Calculated properties

1. orthorhombic AlAgSeS (I2_12_12_1): PBEsol density 4.575 g/cm³, mean distance to the nearest neighbour 2.363 Å, lattice constant a 5.685 Å, lattice constant b 5.843 Å, lattice constant c 10.74 Å, mean distance from Se to its 4 nearest neighbours 2.507 Å
2. tetragonal CdCsI2Br (P4/mmm): r²SCAN density 4.827 g/cm³, mean distance to the nearest neighbour 3.127 Å, mean distance from Br to its 2 nearest neighbours 2.782 Å, mean distance from I to its 2 nearest neighbours 2.991 Å
3. rhombohedral Ga2BiYO6 (R3): PBE density 7.308 g/cm³, mean distance to the nearest neighbour 2.043 Å, lattice constant a 5.519 Å, lattice constant c 13.78 Å, mean distance from Bi to its 6 nearest neighbours 2.397 Å, mean distance from Y to its 6 nearest neighbours 2.325 Å
4. monoclinic MoWTeSSe2 (Pm): r²SCAN+D3(BJ) density 7.842 g/cm³, mean distance to the nearest neighbour 2.498 Å, lattice constant a 5.745 Å, lattice constant b 3.321 Å, lattice constant c 13.26 Å, β of the conventional cell 91.26 °
5. Sn2AuAg4In5 (Cm): r²SCAN density 8.896 g/cm³, mean distance to the nearest neighbour 2.904 Å, lattice constant a 9.980 Å, lattice constant b 5.660 Å, lattice constant c 9.516 Å, β of the conventional cell 90.03 °
6. vacancy-ordered double perovskite Cs2TeBr6 (Fm-3m): PBEsol density 4.516 g/cm³, mean distance to the nearest neighbour 2.960 Å, lattice constant a 10.87 Å, mean distance from Br to its nearest neighbour 2.708 Å; vs experiment: a = 10.869 Å (powder, synchrotron X-ray diffraction)
7. In2GaB3Al2P8 (Pm): r²SCAN density 3.651 g/cm³, mean distance to the nearest neighbour 2.177 Å, lattice constant a 7.309 Å, lattice constant b 3.637 Å, lattice constant c 11.44 Å, β of the conventional cell 108.6 °
8. monoclinic Ga6Sb4AsP (Cm): r²SCAN density 5.346 g/cm³, mean distance to the nearest neighbour 2.486 Å, lattice constant a 7.271 Å, lattice constant b 12.60 Å, lattice constant c 7.272 Å, β of the conventional cell 109.4 °
9. triclinic GaIn3Se2S4 (P1): PBE density 5.031 g/cm³, mean distance to the nearest neighbour 2.528 Å, lattice constant a 6.637 Å, lattice constant b 6.667 Å, lattice constant c 7.087 Å, mean distance from S to its 4 nearest neighbours 2.654 Å
10. orthorhombic Al4P3Sb (Amm2): PBE density 2.914 g/cm³, mean distance to the nearest neighbour 2.423 Å, lattice constant a 4.017 Å, lattice constant b 8.049 Å, lattice constant c 11.37 Å, mean distance from P to its 4 nearest neighbours 2.423 Å
11. monoclinic Y2LuLaO6 (Pm): PBEsol density 7.092 g/cm³, mean distance to the nearest neighbour 2.248 Å, lattice constant a 5.809 Å, lattice constant b 3.664 Å, lattice constant c 6.466 Å, β of the conventional cell 90.69 °
12. Ta6C2N (P312): PBEsol density 15.46 g/cm³, mean distance to the nearest neighbour 2.156 Å, lattice constant a 5.331 Å, lattice constant c 4.903 Å, mean distance from N to its 6 nearest neighbours 2.153 Å, mean distance from C to its 6 nearest neighbours 2.164 Å
13. tetragonal RuTiCa2O6 (P4/mmm): LDA density 4.898 g/cm³, mean distance to the nearest neighbour 2.048 Å, lattice constant a 5.415 Å, lattice constant c 3.758 Å, mean distance from Ca to its 12 nearest neighbours 2.691 Å
14. orthorhombic Zr2TiHfO8 (C222): PBE density 5.402 g/cm³, mean distance to the nearest neighbour 2.024 Å, lattice constant a 5.601 Å, lattice constant b 10.51 Å, lattice constant c 5.607 Å, mean distance from Hf to its 6 nearest neighbours 2.087 Å
15. Al4SbAs3 (P-43m): PBEsol density 3.860 g/cm³, mean distance to the nearest neighbour 2.499 Å, lattice constant a 5.804 Å, mean distance from As to its 4 nearest neighbours 2.484 Å, mean distance from Sb to its 4 nearest neighbours 2.606 Å
16. MoAsP (Cm): PBEsol density 7.229 g/cm³, mean distance to the nearest neighbour 2.446 Å, lattice constant a 8.768 Å, lattice constant b 3.204 Å, lattice constant c 7.579 Å, β of the conventional cell 119.4 °
17. orthorhombic KCs3P2O6F2 (Pmn2_1): r²SCAN density 3.839 g/cm³, mean distance to the nearest neighbour 1.942 Å, lattice constant a 6.217 Å, lattice constant b 8.126 Å, lattice constant c 10.85 Å, mean distance from K to its 7 nearest neighbours 2.953 Å
18. R-phase FeBiO3: PBE (remark: not the ground state; doubtful) density 8.096 g/cm³, lattice constant a 5.619 Å, lattice constant c 14.08 Å, mean distance from Fe to its 6 nearest neighbours 2.058 Å; vs experiment: density 8.37 g/cm³, a = 5.564, c = 13.835 Å (296 K, diffraction)
19. orthorhombic SnHfGeSiO8 (Pmmm): PBEsol density 6.850 g/cm³, mean distance to the nearest neighbour 1.924 Å, lattice constant a 2.998 Å, lattice constant b 6.490 Å, lattice constant c 6.551 Å, mean distance from Ge to its 6 nearest neighbours 1.955 Å
20. HfZr3Nb4N8 (P-6m2): r²SCAN density 8.634 g/cm³, mean distance to the nearest neighbour 2.228 Å, lattice constant a 6.115 Å, lattice constant c 5.559 Å, mean distance from Hf to its 6 nearest neighbours 2.266 Å, mean distance from Zr to its 6 nearest neighbours 2.284 Å
21. orthorhombic Pb4Te2SSe (Pmmm): r²SCAN density 7.821 g/cm³, mean distance to the nearest neighbour 3.145 Å, lattice constant a 4.474 Å, lattice constant b 6.332 Å, lattice constant c 8.956 Å, mean distance from S to its 6 nearest neighbours 3.130 Å
22. orthorhombic Ni2Hf3Si3 (Cmcm): r²SCAN density 10.16 g/cm³, mean distance to the nearest neighbour 2.443 Å, lattice constant a 3.823 Å, lattice constant b 9.809 Å, lattice constant c 12.85 Å, mean distance from Ni to its 4 nearest neighbours 2.316 Å; vs experiment: density 9.97 g/cm³ (orthorhombic, X-ray density, X-ray diffraction), a = 3.831, b = 9.862, c = 13.003 Å (diffraction, on the paper's own axes)
23. Zr2MoWTe16 (I422): PBEsol density 7.201 g/cm³, mean distance to the nearest neighbour 2.843 Å, lattice constant a 9.153 Å, lattice constant c 13.79 Å, mean distance from W to its 8 nearest neighbours 2.833 Å, mean distance from Mo to its 8 nearest neighbours 2.831 Å
24. tetragonal Rb2TeBrCl5 (I4mm): LDA density 3.704 g/cm³, mean distance to the nearest neighbour 2.761 Å, lattice constant a 7.048 Å, lattice constant c 10.03 Å, mean distance from Cl to its nearest neighbour 2.526 Å, mean distance from Br to its nearest neighbour 2.659 Å